{"compound": "SnSi2Ge3", "space_group": "P3m1", "system": "uniaxially strained by +2.4% along [1-100], zero transverse strain", "method": "PET-OMAD-S (machine-learned potential)", "strain energy [meV per atom]": 4.702, "axial stress under uniaxial loading (tensile positive) [GPa]": 2.632}
{"compound": "ordered W0.75Mo0.25S0.5Se1.5", "space_group": "Pm", "system": "uniaxially strained by +3% along [010], zero transverse strain", "method": "GFN1-xTB (tight binding)", "strain energy [meV per atom]": 8.362, "axial stress under uniaxial loading (tensile positive) [GPa]": 4.626}
{"compound": "Cu2CdSnO4", "space_group": "C2/m", "system": "-2% biaxial strain in the (001) plane", "method": "GGA-PBE", "remark": "doubtful: the gap is so narrow that the bands may be crossed or inverted", "theoretical energy gap [eV]": 0.10}
{"compound": "D022 TaAl3", "space_group": "I4/mmm", "method": "GGA-PBE", "bulk elastic modulus [GPa]": 132}
{"compound": "FeZnO2", "space_group": "P-6m2", "method": "GGA-PBEsol", "remark": "not the ground state", "calculated density [g/cm³]": 5.583, "mean NN distance [Å]": 1.981, "cell parameter a [Å]": 3.430, "cell parameter along the c axis [Å]": 4.472, "mean bond length between the Fe site and its 5 nearest neighbours [Å]": 2.083}
{"compound": "ZrNbWC3", "space_group": "P3m1", "method": "GGA-PBEsol", "density of states within about 0.2 eV of the Fermi energy [states/eV per atom]": 0.350}
{"compound": "selenium", "space_group": "P3_121", "system": "under 1.5 GPa", "experiment": "Se (trigonal, P3121) at ambient pressure: highest zone-centre phonon = 237 cm⁻¹ (A1 Raman)", "method": "PBE+D3(BJ)", "remark": "without LO-TO splitting", "highest phonon wavenumber at q = 0 (without LO–TO splitting) [cm^-1]": 201}
{"compound": "ordered Mg0.5Cd0.5Sn0.5Ge0.5O3", "space_group": "R3", "system": "under biaxial strain of -3% in the (0001) plane", "method": "GGA-PBEsol", "electron effective mass [m₀]": 0.24}
{"compound": "AlBN2", "space_group": "P-6m2", "system": "under 1.5 GPa", "method": "PBE+D3(BJ)", "cell parameter a [Å]": 2.863, "cell parameter along the c axis [Å]": 6.512, "calculated density [g/cm³]": 2.365, "mean NN distance [Å]": 1.653, "minimum first-shell distance around Al [Å]": 1.653, "maximum first-shell bond length around aluminum [Å]": 1.653}
{"compound": "filled skutterudite CeRu4P12", "method": "DFT-LDA", "remark": "without LO-TO splitting", "highest phonon wavenumber at q = 0 (without LO–TO splitting) [cm^-1]": 438}
{"compound": "SnSi2C3", "space_group": "P3m1", "method": "GGA-PBEsol", "electron effective mass [m₀]": 0.31}
{"compound": "ordered GeS0.25Se0.5Te0.25", "space_group": "Pm", "method": "SCAN", "theoretical energy gap [eV]": 0.83}
{"compound": "Fe2PtNi9", "space_group": "P4/mmm", "system": "under biaxial strain of +3% in the (001) plane", "method": "GGA-PBEsol", "V/N [Å3/atom]": 11.2}
{"compound": "platinum", "space_group": "Fm-3m", "experiment": "shear modulus = 61 GPa (polycrystal, 291 K, pure, cast), Young's modulus = 172 GPa (fcc), C11 = 346.7 GPa (cubic, single crystal), C12 = 250.7 GPa (single crystal, 300 K)", "method": "GGA-PBE", "density of states within about 0.2 eV of the Fermi energy [states/eV per atom]": 1.890, "average v_F [10⁵ m/s]": 4.107, "polycrystalline shear modulus in the Voigt-Reuss-Hill approximation [GPa]": 58.94, "VRH Young's modulus [GPa]": 164.0, "second-order elastic constant C11 [GPa]": 311.9, "second-order elastic constant C12 [GPa]": 220.4}
{"compound": "Sr2HfNbO6", "space_group": "P4/mmm", "method": "MACE-MPA-0 (machine-learned potential)", "formation enthalpy [eV atom⁻¹]": -3.19}
{"compound": "Hg6S2Se3Te", "space_group": "P3m1", "method": "PET-MAD-S 1.6 (machine-learned potential)", "formation enthalpy [eV atom⁻¹]": -0.22}
{"compound": "Ba2SrHf3O9", "space_group": "Cmmm", "system": "under 5 GPa", "method": "r²SCAN", "V/N [Å3/atom]": 13.9}
{"compound": "lanthanum zirconate pyrochlore", "system": "-1% uniaxial strain parallel to [111]", "experiment": "unstrained La2Zr2O7 (Fd-3m): volume = 14.26 Å³/atom (diffraction)", "method": "PET-OMat-S (machine-learned potential)", "V/N [Å3/atom]": 14.5}
{"compound": "Sn4Ge3Si5", "space_group": "Cm", "method": "DFT-LDA", "V/N [Å3/atom]": 26.6}
{"compound": "Pb3HfNb2O9", "space_group": "Cmmm", "system": "+2% biaxial strain in the (100) plane", "method": "TPSS", "density of states within about 0.4 eV of the Fermi energy [states/eV per atom]": 0.301}
{"compound": "bcc rubidium", "experiment": "density = 1.532 g/cm³ (at STP), a = 5.63 Å (bcc)", "method": "GGA-PBE", "calculated density [g/cm³]": 1.565, "mean NN distance [Å]": 4.902, "cell parameter a [Å]": 5.661, "mean bond length between the Rb site and its 8 nearest neighbours [Å]": 4.902}
{"compound": "ScHf4N5", "space_group": "I4/m", "system": "-3% uniaxial strain parallel to [110]", "method": "GGA-PBE", "V/N [Å3/atom]": 11.4}
{"compound": "Al4In7GaN12", "space_group": "P3m1", "method": "GGA-PBEsol", "remark": "without LO-TO splitting", "highest phonon wavenumber at q = 0 (without LO–TO splitting) [cm^-1]": 731}
{"compound": "zinc-blende ZnS", "space_group": "F-43m", "experiment": "band gap = 3.8 eV (sphalerite, p-type)", "method": "HSE06@PBE", "theoretical energy gap [eV]": 3.41}
{"compound": "L12 Ni3Fe", "experiment": "saturation moment per atom = 1.22 μB (single crystal, 300 K, atomically ordered, volume magnetization)", "method": "GGA-PBE", "net magnetization [Bohr magnetons per atom]": 1.19}
{"compound": "Co3Pd", "space_group": "P-6m2", "method": "GGA-PBE", "density of states within about 0.2 eV of the Fermi energy [states/eV per atom]": 0.964, "average v_F [10⁵ m/s]": 3.034, "spin polarization near E_F [%]": -67.28, "largest single-site spin moment (m_max) [μB]": 1.788}
{"compound": "WTiO4", "space_group": "I-4m2", "system": "under biaxial strain of -1% in the (001) plane", "method": "PBEsol+U", "theoretical energy gap [eV]": 0.00}
{"compound": "Pt2In3", "space_group": "P-3m1", "method": "PET-OMAD-S (machine-learned potential)", "V/N [Å3/atom]": 19.8}
{"compound": "ordered In0.5Ga0.5AlSe3", "space_group": "Pm", "method": "GGA-PBEsol", "minimum first-shell distance around Se [Å]": 2.327, "maximum first-shell bond length around selenium [Å]": 2.624}
{"compound": "Cs2CuAlBr6", "space_group": "Fm-3m", "method": "PET-OMAD-S (machine-learned potential)", "lowest zone-center optical phonon frequency (negative if imaginary) [cm^-1]": 20.77}
{"compound": "TiNbAlC", "space_group": "P-3m1", "system": "-1.2% uniaxial strain parallel to [1-100]", "method": "DFT-LDA", "cell parameter a [Å]": 3.021, "cell parameter along the c axis [Å]": 13.69, "calculated density [g/cm³]": 5.481, "mean NN distance [Å]": 2.288, "minimum first-shell distance around Nb [Å]": 2.139, "maximum first-shell bond length around niobium [Å]": 2.149}
{"compound": "Cr2O3", "space_group": "R-3c", "system": "-2.25% uniaxial strain along [0001]", "experiment": "unstrained Cr2O3 (corundum, R-3c): ordered moment = 2.76 μB (for Cr, extrapolated to 0 K)", "method": "GGA-PBEsol", "largest single-site spin moment (m_max) [μB]": 2.532, "strain energy [meV per atom]": 2.786, "axial stress under uniaxial loading (tensile positive) [GPa]": -4.056}